Computed values

1. InNiY (space group C2/m, #12): GGA-PBEsol bulk modulus K 84 GPa
2. CaPdSi2Ge (space group I4mm): SevenNet-0 (machine-learned potential) bulk modulus K 74 GPa
3. Ni4VHf3 (space group P4/mmm, #123): MACE-MPA-0 (machine-learned potential) bulk modulus K 142 GPa
4. Au2Ni7 (space group P-31m, #162): EAM (force field) bulk modulus K 141 GPa
5. zirconium germanate (ZrGeO4) (space group Cmmm, #65): GGA-PBEsol bulk modulus K 218 GPa; vs experimental value: ZrGeO4 (I41/a): bulk modulus = 238 GPa (high-pressure angle-dispersive powder X-ray diffraction)
6. tetracyanoethylene (C6N4) (space group P-43m, #215): r²SCAN+D3(BJ) bulk modulus K 339 GPa
7. ordered Cs0.5K0.5ZnP (space group P-3m1, #164): r²SCAN bulk modulus K 41 GPa
8. Cu2AlIn5P4S4 (space group I-42m): MACE-MPA-0 (machine-learned potential) bulk modulus K 68 GPa
9. ScMg2SbO6 (space group R3, #146): BEEF-vdW bulk modulus K 153 GPa
10. LaNi2GeSb (space group P4/nmm): PET-OMat-S (machine-learned potential) bulk modulus K 103 GPa
11. W5Se2 (space group I4/mmm, #139): GFN1-xTB (tight binding) (remark: doubtful: it relaxed to a cell whose proportions differ from the given one's by over 8%) bulk modulus K 81 GPa
12. Ag2PdY3 (space group P4/mmm, #123): GGA-PBEsol bulk modulus K 83 GPa